DFT results

* Pt2Al3 (space group P-3m1), (10-10) surface, 14.6 Å film: PBE mean density of states in a window of roughly ±0.2 eV centred on E_F 0.233 states/eV per atom
* double perovskite Cs2NaScCl6 (space group Fm-3m), Ti substituting for Sc, 1 in 4: HSE03 calculated highest occupied to lowest unoccupied eigenvalue gap 2.485 eV, M_tot per cell 1 μ_B, maximum local spin moment 0.887 μ_B
* manganese(II) selenite (MnSeO3) (space group #62), (100) surface, 12.0 Å thick: MS2 (remark: not the ground state) magnetic moment 1.00 Bohr magnetons per atom
* CdTaVO6 (space group Cm): SevenNet-0 (machine-learned potential) Debye temperature derived from elastic moduli 355.8 K
* MoPt2-type VNi2, (001) surface, 15.0 Å thick: PBEsol mean density of states in a window of roughly ±0.2 eV centred on E_F 1.087 states/eV per atom
* WNbS2Se2 (space group P3m1), neutral S-on-Se antisite (next to 3 Nb), 24-atom cell: GFN1-xTB (tight binding) mean density of states in a window of roughly ±0.4 eV centred on E_F 0.503 states/eV per atom
* alpha-moly disilicide, neutral oxygen interstitial defect (O_{i}), 27-atom supercell: PBEsol mean density of states in a window of roughly ±0.4 eV centred on E_F 0.176 states/eV per atom
* AlBNSb (space group #160), neutral antimony vacancy (V_{Sb}), 28-atom supercell: PBEsol mean density of states in a window of roughly ±0.4 eV centred on E_F 0.111 states/eV per atom
* Hf2Ti2C3N (space group R-3m): PET-OMAD-S (machine-learned potential) (remark: without LO-TO splitting) highest-frequency Γ mode without LO–TO splitting 707 cm⁻¹
* ceric oxide (CeO2) (space group #141), (100) surface, 8.5 Å thick: revPBE+D3(BJ) electron affinity χ 3.62 eV; vs lab value: CeO2 (Fm-3m): electron affinity 4 eV (from conduction band minimum versus vacuum)
* protactinium(IV) bromide (PaBr4) (space group #141), (101) surface, 11.8 Å thick: PBEsol (remark: doubtful: the cells may differ in a second way, such as a distortion that only some of them made, so their differences needn't come from the stated change) E_vac − E_F 4.73 eV
* quartz-type germanium(IV) oxide, nitrogen substituting for oxygen (N_{O}), 16.7% N-doped: PBEsol M_tot per cell 1 μ_B
* WP2 (space group Cmc21), (010) surface, 11.1 Å film: LDA (remark: doubtful: it includes the strain energy of another functional's geometry) surface energy γ 1.83 J/m^2
* CdZn5S4Se2 (space group #8): PBE0@PBE calculated bandgap 3.18 eV
* thallium indium selenide (TlInSe2) (space group #140), (101) surface, 7.6 Å thick: LDA average nearest-neighbor distance 2.662 angstrom, distance between the top and bottom atomic planes of the slab 5.926 angstrom, shortest nearest-neighbor distance 2.418 angstrom
* ordered Sb2Se0.5Te2.5 (space group #8), 2D sheet, layer count 2: PBE0@PBE (remark: doubtful) ionization energy 5.20 eV
* As4P (space group #8), antimony substituting for arsenic (Sb_{As}) (site 3 of 8), 1 out of 24: PBE+D3(BJ) mean density of states in a window of roughly ±0.4 eV centred on E_F 0.150 states/eV per atom
* zinc-blende GaSb (space group F-43m): PET-MAD-S 1.6+D3(BJ) (machine-learned potential) highest Γ-point phonon frequency of the simulation cell 226.6 cm⁻¹
* CsRbPt3S4 (space group #42): PET-OMat-S (machine-learned potential) transverse sound velocity v_t of the polycrystalline aggregate 1.052 km/s, Debye temperature derived from elastic moduli 116.3 K
* ordered GeS0.5Se0.5 (space group #26): PBE0@PBE calculated bandgap 2.15 eV; vs lab value: GeS0.5Se0.5 (alloy, Pnma): band gap 1.28 eV (optical absorption)
* Ge5As3 (space group Pm-3m), neutral As-on-Ge antisite (next to 6 Ge), 32-atom cell: PBE average outward movement of the atoms coordinating the defect site -0.002 angstrom, maximum host-atom displacement 0.010 angstrom
* zinc-blende cadmium(II) telluride (space group #216): PBE0 calculated widest band gap in the vicinity of the Fermi level 2.353 eV, calculated highest occupied to lowest unoccupied eigenvalue gap 2.353 eV; vs lab value: band gap 1.5 eV (bulk)
* elemental rhodium (Rh), (001) surface slab, approximately 12 Å thick: PBE+SOC E_vac − E_F 5.05 eV
* Ge2BiSb3Te8 (space group #6): LDA calculated widest band gap in the vicinity of the Fermi level 0.243 eV, calculated highest occupied to lowest unoccupied eigenvalue gap 0.243 eV